## PdO₂F [C222₁, #20], -3% biaxial strain in the (010) plane
PET-OMAD-S (machine-learned potential) results
mean atomic volume: 10.9 Å^3/atom

## LiBa4Ta3O12 [Im-3m]
DD-r²SCANH results
calculated smallest valence-to-conduction band gap at the same k-point: 5.194 eV
median energy of optical transitions: 10.89 eV

## SnInTi [Cmcm, #63], on the lattice of ZrInSn
PBEsol results
electronic DOS in a window of about ±0.2 eV centered on the Fermi energy: 0.696 states/eV per atom

## C₉H₈BrNS [P1̄, #2]
vdW-DF-C09 results
remark: doubtful
electron effective mass: 3.28 m₀

## Y6CoBiSb [P-6], +2% biaxial strain in the (10-10) plane
OFR2 results
calculated electronic band gap: 0.00 eV

## AlCuOSe [P4/nmm, #129]
r²SCAN+rVV10 results
unit-cell edge length a: 3.512 Å
length of lattice vector c: 8.712 Å
theoretical density: 5.734 g/cm3
avg. NN distance rNN: 2.208 Å
shortest Al–X distance (X in the first shell): 1.930 Å
distance from Al to its farthest first-shell neighbor: 1.930 Å

## Mn₅Si₂Al [I4/mmm, #139], on the lattice of Mn5Ga2Al
r2SCAN results
remark: doubtful: it relaxed to a cell whose proportions differ from the given one's by over 8%
magnetic moment: 1.87 μ_B/atom

## Ag6NiO4 [P63mc]
PBE+U results
unit-cell edge length a: 8.404 Å
length of lattice vector c: 5.346 Å

## SnPd₃ [Fm3̄m, #225]
LAK results
mean atomic volume: 17.3 Å^3/atom
experiment: SnPd3 (Pm-3m): volume = 15.61 Å³/atom (diffraction)

## Ag₃Dy₃Si₂Ge [P6̄2m, #189]
r2SCAN results
electronic DOS in a window of about ±0.2 eV centered on the Fermi energy: 0.944 states/eV per atom
spin polarization near EF: -81.44 %
maximum site-projected spin moment: 4.748 μB

## Mn₃PdPt₂ [P3m1, #156]
r2SCAN results
remark: not the ground state
magnetic moment: 2.15 μ_B/atom

## Al₄In₂As₅Sb [P3m1, #156], at 8 GPa
HSE06 results
mean atomic volume: 23.3 Å^3/atom